Ga3PAs2 [P3m1, No. 156] by PET-OMat-S (machine-learned potential) -> elastic stiffness c44 35.97 GPa
copper (Cu) by LDA -> elastic stiffness c44 110.5 GPa, polycrystalline Poisson's ratio ν (Hill average) 0.341, polycrystalline P-wave velocity 5.499 km/s, polycrystalline shear wave velocity 2.700 km/s, Debye temperature from elastic constants 408.0 K [experiment: C44 = 75 GPa (single crystal, 300 K), Poisson's ratio = 0.33 (polycrystal, cast), longitudinal speed of sound = 5 km/s (298 K), transverse speed of sound = 2300 m/s (fcc), Debye temperature = 343 K (low-temperature value)]
ordered GaP0.5Sb0.5 [P-4m2, No. 115] by PET-OMAD-S (machine-learned potential) -> elastic stiffness c44 43.67 GPa, polycrystalline Poisson's ratio ν (Hill average) 0.264, Vickers hardness H_V from an empirical formula 5.159 GPa, polycrystalline P-wave velocity 4.595 km/s, polycrystalline shear wave velocity 2.600 km/s, Debye temperature from elastic constants 298.5 K
Li2AgAl [F-43m, No. 216], on the lattice of Li2AgIn by rev-vdW-DF2 -> elastic stiffness c44 34.35 GPa, polycrystalline Poisson's ratio ν (Hill average) 0.204, polycrystalline P-wave velocity 3.925 km/s, polycrystalline shear wave velocity 2.392 km/s, Debye temperature from elastic constants 301.0 K
Ti2Nb3N5 [R-3m] by MACE-MPA-0 (machine-learned potential) -> elastic stiffness c44 180.6 GPa, polycrystalline Poisson's ratio ν (Hill average) 0.319, polycrystalline P-wave velocity 7.980 km/s, polycrystalline shear wave velocity 4.114 km/s, Debye temperature from elastic constants 629.3 K
omega-phase titanium by GFN1-xTB (tight binding) -> elastic stiffness c44 21.59 GPa, polycrystalline Poisson's ratio ν (Hill average) 0.369, polycrystalline P-wave velocity 6.779 km/s, polycrystalline shear wave velocity 3.092 km/s, Debye temperature from elastic constants 394.4 K [experiment: C44 = 70.5 GPa (300 K, measured polycrystal stiffness); Ti (P63/mmc): Poisson's ratio = 0.32 (commercially pure), longitudinal speed of sound = 6130 m/s (293 K), transverse speed of sound = 3182 m/s (293 K); Ti (α, P63/mmc): Debye temperature = 420 K (calorimetric)]
wurtzite magnesium telluride by PET-OMat-S (machine-learned potential) -> elastic stiffness c44 10.34 GPa, polycrystalline Poisson's ratio ν (Hill average) 0.341, polycrystalline P-wave velocity 3.663 km/s, polycrystalline shear wave velocity 1.800 km/s, Debye temperature from elastic constants 184.8 K
MgZn4Se5 [R3m] by SevenNet-l3i5 (machine-learned potential) -> elastic stiffness c44 15.52 GPa